Crystal, Symmetry, Functional, Remark, Volume per atom [Å3/atom], expt.
La3CSb, "Pm-3m, no. 221", MACE-MPA-0 (machine-learned potential), -, 27, -
WO3, Cc, N12, doubtful, 14, WO3 (P21/c): volume = 13.22 Å³/atom (diffraction)
ZrIr2Co, "C2/m, no. 12", r²SCAN+rVV10, -, 14, -
Hf5Mn4Ga, P4/mmm, MACE-MPA-0 (machine-learned potential), -, 16, -